Calculated properties

cubic SrF2 (space group Fm-3m) (with r2SCAN cell and atomic positions) was studied in G0W0@r2SCAN, where its computed band gap equals 11.08 eV.
orthorhombic SnCaO3 was studied in HSE06+D3, where its computed band gap equals 4.50 eV. In experiments on it, the band gap is 4.4 eV (powder, diffuse reflectance).
Within revPBE, Al14Ca12O33 (space group I-4) is found to have a computed band gap of 2.15 eV. As measured, Al14Ca12O33 (C12A7 cage structure, I-43d) has an optical gap of 5.0 eV (approximate value).
cubic Lu2O3 was studied in r2SCAN0, where its computed band gap equals 6.41 eV. In experiments on Lu2O3 (Ia-3), the band gap is 5.5 eV.
Within G0W0@r2SCAN, iridarsenite (IrAs2) (with r2SCAN cell and atomic positions) is found to have a computed band gap of 1.21 eV. In the lab, IrAs2 (P21/c) shows an optical gap of 1.0 eV (arsenopyrite type, powder, 298 K, approximate value, diffuse reflectance).
BiTlS2 (space group R-3m) (structure from r2SCAN with the rVV10 vdW correction) was studied in G0W0@r2SCAN, where its computed band gap equals 0.99 eV. Experimentally, BiTlS2 (R-3m) has a band gap of 0.4 eV.
SrN2O6 (space group Pa-3) was studied in B3LYP, where its computed band gap equals 6.12 eV.
Within PBE+D3, c-Zr3N4 (space group I-43d) is found to have a computed band gap of 0.77 eV. In the lab, Zr3N4 (I-43d) shows a band gap of 1.6 eV (cubic (c-Zr3N4)).
Within QSGW, spinel In2HgS4 (with r2SCAN cell and atomic positions) is found to have a computed band gap of 1.80 eV. Experimentally, In2HgS4 (Fd-3m) has a band gap of 2.0 eV (spinel).
CuHgSe2O6 (space group P21/c) was studied in r2SCAN+U, corrected for spin-orbit coupling, where its computed band gap equals 2.32 eV.
In2La2BaS7 (space group Pbam) was studied in MS2, where its computed band gap equals 1.62 eV.
antifluorite Li2Te was studied in RPBE, where its computed band gap equals 2.69 eV.